DFT results

At the DFT (PBEsol) level, Hf4GaSi (space group I422) shows a bulk modulus of 137 GPa.

At the AM05 level, Nb8Cu2AlIn (space group P422) (remark: doubtful: it includes the strain energy of another functional's geometry) shows an energy of mixing from Nb4CuIn and Nb4CuAl in the I422 structure of -9.013 meV/atom.

According to r2SCAN+rVV10, YMn2Si2 (space group Fmmm) has a magnetic moment of 0.88 μB per atom.

According to r2SCAN meta-GGA, Sr2Ga3Al5 (space group P-4m2) has a phonon-limited resistivity at 300 K of 24.1 μΩ cm.

At the r2SCAN meta-GGA level, Ag2CdGeSe2Te2 (space group Fmm2) (remark: without LO-TO splitting) shows a highest zone-center phonon of 242 cm⁻¹.

According to DFT (PBEsol), Cd4ZnTe5 (space group Imm2) has an electron effective mass of 0.06 electron masses.

At the DFT (PBEsol) level, ZnTe (space group P3m1) (remark: doubtful) shows a mean electronic relative permittivity of 9.006 and a long-wavelength refractive index (mean over directions) of 3.001. In the lab, ZnTe (F-43m) shows an electronic permittivity of 7.28 (300 K). In the lab, ZnTe (cubic, F-43m) shows a refractive index of 2.684 (at 10000 nm).

According to HSE06 hybrid DFT, Al4AsSbBi2 (space group P2/m) (2 GPa) (remark: without LO-TO splitting) has a highest zone-center phonon of 288 cm⁻¹.

According to DD-r2SCANH, Sr2Hf3S8 (space group C2/m) has a calculated smallest direct gap of 3.217 eV.

At the DFT (PBEsol) level, FeCo4Pd (space group P2/m) shows a formation energy of 0.06 eV per atom.

According to r2SCAN meta-GGA, LaRhNiGa2 (space group I-4m2) has a formation energy of -0.70 eV per atom.

According to MACE-MPA-0 (machine-learned potential), Cd2HgMgS4 (space group Pmm2) has a volume of 25.7 Å³ per atom.

At the DFT (PBEsol) level, Li2ScGaS4 (space group I-4) shows a calculated smallest direct gap of 2.805 eV.

At the rVV10 level, La2CF2 (space group P-3m1) (remark: without LO-TO splitting) shows a highest zone-center phonon of 452 cm⁻¹.

According to DFT-LDA, Rb2Ra2S3 (space group C2/m) has a volume of 40.4 Å³ per atom.

According to r2SCAN meta-GGA, NbAs (space group I4_1md) (biaxially strained by -1.2% in the (100) plane) has a lattice constant c of 11.64 Å, a density of 8.026 g/cm³, a mean distance to the nearest neighbour of 2.612 Å, a shortest distance from As to its first shell of neighbours of 2.605 Å, a longest distance from As to its first shell of neighbours of 2.622 Å and a strain normal to the (100) plane of 1.082 %. In the lab, unstrained NbAs (I41md) shows a = 3.449, c = 11.665 Å. In the lab, unstrained NbAs (tetragonal, I41md) shows a density of 7.93 g/cm³.

At the AM05+SOC level, CoPt3 (space group R-3m) shows a magnetic moment of 0.70 μB per atom. Experimentally, Co0.25Pt0.75 (Pm-3m) has a saturation moment per atom of 0.61 μB.

According to HSE06 hybrid DFT, Ni2GeO6 (space group C2/m) (constrained to the Pd2GeO6 lattice) has a calculated smallest direct gap of 2.159 eV.

At the HSE12s level, TiRhCu2Al8 (space group P422) shows a calculated band gap of 0.00 eV.

According to r2SCAN meta-GGA, MgZn2S3 (space group Cmc21) has a volume of 20.6 Å³ per atom.

According to OFR2, Ti3Ni3GeSi2 (space group P-62m) has a density of states within about 0.2 eV of the Fermi level of 0.584 states/eV per atom.

According to PET-OMat-S (machine-learned potential), HfNbC2 (space group R3m) (on the lattice of TiNbC2) has a lowest optical phonon at the zone centre (negative if imaginary) of 169.0 cm⁻¹.

At the PET-OMAD-S (machine-learned potential) level, LaGa2Ge2 (space group I4/mmm) shows an elastic constant C11 of 69.25 GPa, an elastic constant C12 of 64.86 GPa, an elastic constant C13 of 48.66 GPa, an elastic constant C33 of 119.2 GPa and an elastic constant C44 of 6.36 GPa.

At the PET-OMAD-S+D3(BJ) (machine-learned potential) level, kesterite Cu2ZnSnSe4 (space group I-4) (+1.5% shear strain between [110] and [001]) (remark: without LO-TO splitting) shows a highest zone-center phonon of 233 cm⁻¹. As measured, unstrained Cu2ZnSnSe4 (I-4) has a highest zone-centre phonon of 236 cm⁻¹ (powder, Raman).

At the r2SCAN meta-GGA level, La2CdAl7 (space group P4mm) shows a volume of 21.7 Å³ per atom.

At the HSE06 hybrid DFT level, CsAcF4 (space group P4/mmm) shows a calculated smallest direct gap of 8.219 eV.

At the r2SCAN+D3(BJ) level, Ga4TeS3 (space group P3m1) (biaxially strained by -2.25% in the (0001) plane) shows a lattice constant a of 3.627 Å, a density of 4.561 g/cm³, a mean distance to the nearest neighbour of 2.377 Å, a shortest distance from Ga to its first shell of neighbours of 2.338 Å and a longest distance from Ga to its first shell of neighbours of 2.552 Å.

According to PBEsol+DMFT, CoAl2Si (space group P6_3/mmc) has a largest lasting moment of a d shell in the paramagnet of 0.074 μB, a largest instantaneous moment of a d shell of 1.323 μB and a mass enhancement of the quasiparticles of 1.088.

According to r2SCAN+rVV10, CdCo3Ge2 (space group P6/mmm) (remark: doubtful: it includes the strain energy of another functional's geometry) has a formation energy of 0.02 eV per atom.

According to HSE06 hybrid DFT, In3GaAlP5 (space group Cm) (at 2 GPa) has a calculated band gap of 2.12 eV.

At the r2SCAN meta-GGA level, Mg3Cu6Al2Ga (space group C2/m) shows a formation energy of -0.13 eV per atom.

According to HSE06 hybrid DFT, Zr3S3Se2Te (space group P3m1) (remark: doubtful: it includes the strain energy of another functional's geometry) has a formation energy of -1.55 eV per atom.